Calculated properties

- Fe5Co2MnNi2 in No. 123, ε_[100] = -3%, uniaxial: MEAM (force field) volume per atom 11.6 A^3/atom
- BaMnGe in No. 129: vdW-DF-cx N(E) within ~0.2 eV of E_F 0.476 states/eV per atom, maximum spin magnetic moment on a single atom 3.622 Bohr magnetons; vs observed: ordered moment 3.7 μB (for Mn, by neutron diffraction)